Calculated properties

Q: What does r²SCAN give for VO2F (P31)?
A: The total magnetic moment per atom is 0.00 Bohr magnetons per atom.

Q: What does r²SCAN+U give for MnCrO₃ (P-1) (remark: the magnetic order is undecided)?
A: The total magnetic moment per atom is 0.00 Bohr magnetons per atom.

Q: What does r²SCAN+rVV10 give for YAl3Se6 (P-31m)?
A: The total magnetic moment per atom is 0.00 Bohr magnetons per atom.

Q: What does HSE give for RbBaNiIrO6 (R-3m)?
A: The total magnetic moment per atom is 0.00 Bohr magnetons per atom.

Q: What does r²SCAN give for RbRuO₂ (Cmcm)?
A: The total magnetic moment per atom is 0.00 Bohr magnetons per atom.

Task: estimate the r²SCAN result for FeAl2Ge (P63/mmc) (remark: the magnetic order is undecided).
Answer: total magnetic moment per atom 0.03 Bohr magnetons per atom

Task: estimate the r²SCAN result for MnCoGa2 (P4/mmm).
Answer: total magnetic moment per atom 0.65 Bohr magnetons per atom
In experiments on MnCoGa2 (Fm-3m), the saturation moment per atom is 0.335 μB (5 K, magnetometry).

Q: What does r²SCAN give for TiTaCr (P3m1)?
A: The total magnetic moment per atom is 0.02 Bohr magnetons per atom.

Q: What does r²SCAN+rVV10 give for HgGe₂Bi₂ (I4₁/amd)?
A: The total magnetic moment per atom is 0.00 Bohr magnetons per atom.

Q: What does r²SCAN give for ZnAu₂GeS₄ (I-4)?
A: The total magnetic moment per atom is 0.00 Bohr magnetons per atom.

Q: What does r²SCAN+rVV10 give for MnTi₂Se₆ (P-31m) (remark: the magnetic order is undecided)?
A: The total magnetic moment per atom is 0.33 Bohr magnetons per atom.

Task: estimate the r²SCAN result for Mg₄Ti₃VN₈ (P6₃/mmc) (remark: the magnetic order is undecided).
Answer: total magnetic moment per atom 0.06 Bohr magnetons per atom

Q: What does r²SCAN+rVV10 give for ZrMnP2S (Cmmm)?
A: The total magnetic moment per atom is 0.00 Bohr magnetons per atom.

Q: What does r²SCAN+rVV10 give for MgZn₂Be₂Te₅ (P-4m2)?
A: The total magnetic moment per atom is 0.00 Bohr magnetons per atom.

Task: estimate the r²SCAN+U result for Cr₂O₃(PO₄) (P1).
Answer: total magnetic moment per atom 0.30 Bohr magnetons per atom

Task: estimate the r²SCAN result for LaBeSi₂ (C2/m).
Answer: total magnetic moment per atom 0.00 Bohr magnetons per atom